DFT results

MACE-MPA-0 (machine-learned potential) predicts that Ir1 O4 Ta1 (P2_1/c) has a shear modulus (Hill average) of 91.28 GPa, a Young's modulus (Hill average) of 245.4 GPa, a Poisson's ratio (Hill average) of 0.344, a longitudinal speed of sound in a polycrystal of 5.803 km/s, a transverse speed of sound in a polycrystal of 2.829 km/s and an elastic Debye temperature of 430.6 K.
PBE+D3 gives Al1 Ga1 Li2 O4 (C2/m) (+1% biaxial strain in the (001) plane) an energy relative to the unstrained cell of 1.391 meV/atom and a mean in-plane stress, positive in tension of 2.549 GPa.
DFT (PBEsol) gives As2 Ge1 S2 Te2 (I-4m2) a density of states within about 0.2 eV of the Fermi level of 0.323 states/eV per atom.
DFT-LDA gives Br1 In1 Li1 P1 (R3m) (remark: doubtful) a hole mass (harmonic mean over directions) of 0.352 m_e.
DFT (PBE) predicts that CuTiO2 (R-3m) (+4.5% biaxial strain in the (0001) plane) has a density of states within about 0.2 eV of the Fermi level of 0.817 states/eV per atom and a mean Fermi velocity of 2.010 10⁵ m/s.
r2SCAN meta-GGA predicts that GaAl4As5 (R3m) has a calculated smallest direct gap of 1.567 eV.
PBE+U predicts that C2 K2 Mn1 O6 (Fdd2) has a largest spin moment on one atom of 4.620 μB.
DFT (PBEsol) gives wurtzite GaBi (at 2 GPa) a volume of 30.3 Å³ per atom.
PET-OMat-S (machine-learned potential) gives Fe1 Mg1 O3 (R-3) (-2% uniaxial strain along [0001]) a volume of 10.3 Å³ per atom.
DFT (PBE) predicts that ordered Cd0.25Zn0.75O (Cm) (at 8 GPa) has a mean electron effective mass of 0.09 electron masses.
DFT (PBEsol) predicts that B2 Fe1 Pt1 (Amm2) has a density of 12.25 g/cm³, a mean distance to the nearest neighbour of 2.016 Å, a lattice constant a of 3.164 Å, a lattice constant b of 3.112 Å, a lattice constant c of 7.506 Å and a mean distance from the Pt site to its 7 nearest neighbours of 2.265 Å.
DFT (PBEsol) predicts that AlGaAs2 (Cm) (Cm order with 50% unlike pairs) has a density of 4.451 g/cm³, a mean distance to the nearest neighbour of 2.458 Å, a lattice constant a of 14.91 Å, a lattice constant b of 4.016 Å, a lattice constant c of 9.577 Å and a β of the conventional cell of 105.8 °.
LDA (VWN) gives Br1 In1 (Cmcm) a calculated band gap of 0.99 eV. Experiment gives it a band gap of 2.13 eV (an indirect exciton gap, at 2 K, by wavelength-modulated absorption, on a single crystal).
HSE06@PBE gives Cs1 I3 Pb1 (Pm-3m) (on the lattice of RbPbI3) a calculated band gap of 1.55 eV.
PET-OMAD-S (machine-learned potential) gives Mo1 Si6 W2 (C222) (+2.4% biaxial strain in the (100) plane, other dimensions held) a lowest optical phonon at the zone centre (negative if imaginary) of 130.5 cm⁻¹.
DFT (PBEsol) gives Na1 O3 Ta1 (Pnma) a volume of 12.9 Å³ per atom. As measured, it has a volume of 12.54 Å³/atom (diffraction).
r2SCAN meta-GGA predicts that Al1 N1 (P-6m2) has a density of 3.853 g/cm³, a mean distance to the nearest neighbour of 2.072 Å, a lattice constant a of 2.820 Å, a lattice constant c of 2.564 Å and a shortest distance from Al to another atom of 2.072 Å. Measurements on Al1 N1 (2H, P63mc) find a density of 3.26 g/cm³.
PET-OMat-S (machine-learned potential) predicts that B3 Co4 (C2/c) (+0.5% uniaxial strain along [100]) has an energy relative to the unstrained cell of 0.211 meV/atom and a uniaxial stress, positive in tension of 1.631 GPa.
DFT (PBEsol) predicts that Rh (Fm-3m) has a density of states within about 0.2 eV of the Fermi level of 1.289 states/eV per atom and a mean Fermi velocity of 6.125 10⁵ m/s.
r2SCAN meta-GGA predicts that HfTa2MoC4 (R3m) (+1.5% uniaxial strain along [1-100]) has a mean transverse strain of -0.352 %.
DFT-LDA gives Ga1 Ge1 Mn1 (P4/nmm) (+1% biaxial strain in the (100) plane, other dimensions held) a net magnetic moment of 0.77 μB per atom. As measured, unstrained Ga1 Ge1 Mn1 (Cu2Sb type, P4/nmm) has a saturation moment per atom of 0.553 μB.
DFT (PBEsol) gives Ag2 Ge1 Mn1 Te4 (I-42m) (remark: not the ground state) a lattice constant a of 7.791 Å, a lattice constant c of 6.470 Å, a density of 7.220 g/cm³ and a mean distance to the nearest neighbour of 2.804 Å.
DFT (PBEsol) predicts that polar orthorhombic HfO2 (Pca2_1) has a longest distance from O to its first shell of neighbours of 2.220 Å.
DFT-LDA predicts that a 2D form of Bi2 S3 (-1% biaxial strain in its plane) has a calculated smallest direct gap of 1.403 eV.